First-principles data

According to r²SCAN, Al4 Ge3 Os8 Si6(2 1 -1) in C2/c has a work function of 4.7 eV.

At the Boltzmann equation in PET-MAD, on a structure that the potential relaxed and DFT didn't level, Zn2SnP2Te in I-4m2 (temperature: 300) shows a share of the lattice thermal conductivity that is tunnelling between modes at 300 K by the Boltzmann equation in a learned potential of 0.00 %, a share of the heat-carrying phonons' scattering that is by four-phonon collisions at 300 K by the Boltzmann equation in a learned potential of 15.0 %, a free path beyond which half of the heat is carried at 300 K by the Boltzmann equation in a learned potential of 252.5 nm, a lattice thermal conductivity along a at 300 K by the Boltzmann equation in a learned potential of 23.45 W/(m K), a lattice thermal conductivity along b at 300 K by the Boltzmann equation in a learned potential of 23.45 W/(m K) and a lattice thermal conductivity along c at 300 K by the Boltzmann equation in a learned potential of 13.99 W/(m K).

According to r²SCAN, MgPd3B in Pnma has a density of 8.40 g/cm³, an energy above competing phases of 59 meV/atom, a cohesive energy of 4.52 eV/atom and a states at Fermi level of 0.19 per eV per atom.

According to r²SCAN, Al25 Si4 in I-43m has a net magnetic moment of 0.0 μB/atom.

According to r²SCAN, Fe1 Pd3 in I4/mmm has a formation energy of -0.2 eV/atom. When Fe1 Pd3 (Pm-3m) is measured, the formation enthalpy is -0.1658 eV/atom (high-temperature direct synthesis calorimetry).

According to r²SCAN, C2 S1 Ti3 in P6<sub>3</sub>/mmc has a volume of 12 Å³/atom.

According to r²SCAN, Cs3 Cu1 Se1 Si1 Te3 in Cm has a calculated band gap of 1.4 eV.

At the r²SCAN level, B1 Sc2 Se1 Si1(0001) in P6<sub>3</sub>/mmc shows a surface energy of 1.3 J/m2.

According to HSEsol, As5 Cd2 Ga1 S1 Si2 Zn1 in P1 has a calculated band gap of 1.9 eV.

According to Boltzmann equation in r²SCAN, Hf1 O4 Sn1 in P2/c (temperature: 300) has a mean lattice thermal conductivity in r2SCAN at 300 K of 15.9 W/(m K), a lattice thermal conductivity in its worst direction at 300 K by the Boltzmann equation in r2SCAN of 12.52 W/(m K), a ratio of the best direction's lattice thermal conductivity to the worst's at 300 K by the Boltzmann equation in r2SCAN of 1.50, a mean width of the phonons, as a share of their frequency, at 300 K by the Boltzmann equation in r2SCAN of 1.09 % and a share of the lattice thermal conductivity that is tunnelling between modes at 300 K by the Boltzmann equation in r2SCAN of 1.95 %.

According to r²SCAN, As3 Ru1 in Im-3 has a density of 7.02 g/cm³, an energy above competing phases of 111 meV/atom, a cohesive energy of 3.95 eV/atom and a states at Fermi level of 0.84 per eV per atom.

According to r²SCANh, Ba1 F4 O3 Ti2 in Fmm2 (remark: without LO-TO splitting) has a highest zone-center phonon frequency of 782 cm-1.